First-principles data

[DFT-PBEsol] TiWAl2 in Pmmm: volume = 15 Å³/atom
[DFT-r2SCAN] cubic Pb₂AlBiO₆ in Fm3̄m, No. 225, at 4 GPa: volume = 12 Å³/atom
[DFT-HSE06] Pb2HfZrO6 in P4/mmm: calculated smallest direct gap = 3.491 eV
[MACE-MPA-0 (machine-learned potential)] cubic CrSi in Pm3̄m, No. 221: volume = 12 Å³/atom; vs measured: CrSi (P213): volume = 12.33 Å³/atom (diffraction)